DFT results

When a Mn substitutional on Pt in tetragonal PtPd2Al [I4/mcm] (1 in 8) is calculated with r2SCAN, the density of states N(E) averaged over approximately EF ± 0.4 eV is 0.474 states/eV per atom, the spin polarization near the Fermi level is 0.92 %, the total spin moment per cell is 4.85 μ_B and the highest spin moment of any atom is 4.246 μ_B.
We ran PBEsol on a Pb substitutional on In in trigonal InSnSb [P3m1] (1 in 9) (remark: doubtful) and found that its density of states N(E) averaged over approximately EF ± 0.4 eV is 0.506 states/eV per atom.
We ran HSE06 on monoclinic Sn5Te6 [C2/m] and found that its density of states N(E) averaged over approximately EF ± 0.4 eV is 0.438 states/eV per atom.
When an In substitutional on Nb in tetragonal Sr2NbO4 [I4/mmm] (1 in 5) is calculated with PBEsol, the density of states N(E) averaged over approximately EF ± 0.4 eV is 0.262 states/eV per atom.
We ran HSE06 on the neutral Ag self-interstitial in tetragonal CaAu4Ag2 [I4/mmm] (28-atom cell) and found that its density of states N(E) averaged over approximately EF ± 0.4 eV is 0.251 states/eV per atom.
When a neutral Si vacancy in tetragonal Cr5MnSi2 [P-4m2] (32-atom cell) is calculated with r2SCAN, the density of states N(E) averaged over approximately EF ± 0.4 eV is 0.727 states/eV per atom.
When orthorhombic CaAu [Cmcm] is calculated with r2SCAN, the density of states N(E) averaged over approximately EF ± 0.4 eV is 0.496 states/eV per atom.
We ran PBEsol on a neutral Au vacancy (site 2 of 3) in orthorhombic Au5Cu3 [Cmmm] (32-atom cell) and found that its density of states N(E) averaged over approximately EF ± 0.4 eV is 0.290 states/eV per atom.
When K substituting for Sr (13-fold site) in BaSr3Zn2 [P4mm] (1 in 12) is calculated with PBEsol, the density of states N(E) averaged over approximately EF ± 0.4 eV is 0.916 states/eV per atom.
We ran LDA on a neutral Ag-on-Pd antisite defect (next to 4 Ag, 2 Bi and 6 Pd) in monoclinic Pd5Ag2Bi [C2/m] (32-atom cell) and found that its density of states N(E) averaged over approximately EF ± 0.4 eV is 0.461 states/eV per atom.
When an Y substitutional on Ca in tetragonal Ca2IrSn8 [P4/mmm] (1 in 8) is calculated with optB88-vdW, the density of states N(E) averaged over approximately EF ± 0.4 eV is 0.397 states/eV per atom.
When L12 Mn3Ge [Pm-3m] is calculated with LDA, the density of states N(E) averaged over approximately EF ± 0.4 eV is 1.618 states/eV per atom, the spin polarization near the Fermi level is 15.08 % and the highest spin moment of any atom is 2.000 μ_B. When Mn3Ge (Pm-3m) is measured, the ordered moment is 0.87 μB (powder, for Mn, saturation magnetisation per Mn).
When the neutral S self-interstitial in monoclinic Y5S7 [C2/m] (36-atom cell) is calculated with HSE06, the density of states N(E) averaged over approximately EF ± 0.4 eV is 0.084 states/eV per atom.
We ran TM on a Nb substitutional on Hf in AlB2-type hafnium diboride [P6/mmm] (1 in 8) and found that its density of states N(E) averaged over approximately EF ± 0.4 eV is 0.140 states/eV per atom.
We ran PBEsol on Mn substituting for Hf (site 1 of 3) in HfTaC2 [P3m1] (1 in 9) (remark: doubtful: the cell isn't fully relaxed) and found that its density of states N(E) averaged over approximately EF ± 0.4 eV is 0.282 states/eV per atom, its spin polarization near the Fermi level is -3.73 %, its total spin moment per cell is 1.864 μ_B and its highest spin moment of any atom is 2.107 μ_B.
We ran r2SCAN+D3(BJ)-ATM+SOC on the neutral Ba self-interstitial in tetragonal BaSr15 [P4/mmm] (32-atom cell) and found that its density of states N(E) averaged over approximately EF ± 0.4 eV is 1.229 states/eV per atom.
We ran PBEsol on Mn substituting for Cr in NaCrF6 [R-3] (1 in 4) and found that its density of states N(E) averaged over approximately EF ± 0.4 eV is 0.516 states/eV per atom, its spin polarization near the Fermi level is 98.38 %, its total spin moment per cell is 5 μ_B and its highest spin moment of any atom is 1.981 μ_B.
We ran rev-vdW-DF2 on a neutral Bi-on-Ba antisite defect in tetragonal Ba2Mg4Sn3Bi [P-4m2] (30-atom cell) (remark: doubtful) and found that its density of states N(E) averaged over approximately EF ± 0.4 eV is 0.264 states/eV per atom.
We ran HISS on SrMg2Zn9 [C2/m] and found that its density of states N(E) averaged over approximately EF ± 0.4 eV is 0.247 states/eV per atom.
We ran PBEsol on a Mn substitutional on Al in Ti2AlC MAX phase (25% Mn) and found that its density of states N(E) averaged over approximately EF ± 0.4 eV is 0.505 states/eV per atom, its spin polarization near the Fermi level is -0.77 %, its total spin moment per cell is 2.563 μ_B and its highest spin moment of any atom is 3.005 μ_B.
When EuFe2Si2 [I4/mmm] is calculated with r2SCAN (remark: doubtful: it relaxed to a cell whose proportions differ from the given one's by over 8%), the density of states N(E) averaged over approximately EF ± 0.4 eV is 1.535 states/eV per atom, the spin polarization near the Fermi level is 61.25 % and the highest spin moment of any atom is 6.643 μ_B.
We ran PBEsol+SOC on orthorhombic europium diselenide [Immm] and found that its density of states N(E) averaged over approximately EF ± 0.4 eV is 1.562 states/eV per atom, its highest spin moment of any atom is 6.243 μ_B and its max. abs. orbital moment on a single atom is 0.604 μ_B.
When A15 Nb3Au is calculated with r2SCAN+rVV10, the density of states N(E) averaged over approximately EF ± 0.4 eV is 1.137 states/eV per atom.
When tetragonal Ti2V13W12 [I4/mmm] (close pair) is calculated with TM, the density of states N(E) averaged over approximately EF ± 0.4 eV is 1.097 states/eV per atom.
When Sn2Ge7C3 [Cm] is calculated with PBEsol (remark: doubtful: it relaxed to a cell whose proportions differ from the given one's by over 8%), the density of states N(E) averaged over approximately EF ± 0.4 eV is 0.089 states/eV per atom.
When Pd2NiZn [P4/mmm] is calculated with rMS-RPBEl, the density of states N(E) averaged over approximately EF ± 0.4 eV is 0.864 states/eV per atom.
We ran r2SCAN on a neutral Co-on-Ti antisite defect in cubic TiCo4Cu [F-43m] (24-atom cell) (remark: doubtful) and found that its density of states N(E) averaged over approximately EF ± 0.4 eV is 0.896 states/eV per atom, its spin polarization near the Fermi level is -57.53 %, its total spin moment per cell is 26.17 μ_B and its highest spin moment of any atom is 2.071 μ_B.
We ran r2SCAN+rVV10+SOC on a neutral Te vacancy (site 8 of 8) in trigonal Ti2Pd3Te8Se2 [P3m1] (45-atom cell) and found that its density of states N(E) averaged over approximately EF ± 0.4 eV is 0.561 states/eV per atom.
When orthorhombic TaWS4 [Pmmn] is calculated with MS1, the density of states N(E) averaged over approximately EF ± 0.4 eV is 0.411 states/eV per atom.
We ran HISS on a neutral Au vacancy (5-fold site) in tetragonal La2RhAu3Zn4 [P-4m2] (30-atom cell) and found that its density of states N(E) averaged over approximately EF ± 0.4 eV is 0.453 states/eV per atom.
We ran r2SCAN on monoclinic Y4CuIn [P21/m] and found that its density of states N(E) averaged over approximately EF ± 0.4 eV is 0.870 states/eV per atom.
We ran SCAN+rVV10 on TiTaN [P4/nmm] and found that its density of states N(E) averaged over approximately EF ± 0.4 eV is 0.467 states/eV per atom.